Compound	Symmetry	Case	Method	Result	experiment
zirconium ditelluride	P6_3/mmc	-	rVV10	bulk modulus 31 GPa	-
Ge2C	P-3m1	-	DFT-PBEsol	volume 15.2 Å³/atom	-
LiI	P63mc	-	DFT-HSE06	computed band gap 5.15 eV	LiI (P63mc): optical gap = 6.12 eV (film, exciton spectrum)
Na2HgI4	I-4	(001) plane strained biaxially by -2%	DFT-PBE	mean electron effective mass 0.69 m_e	-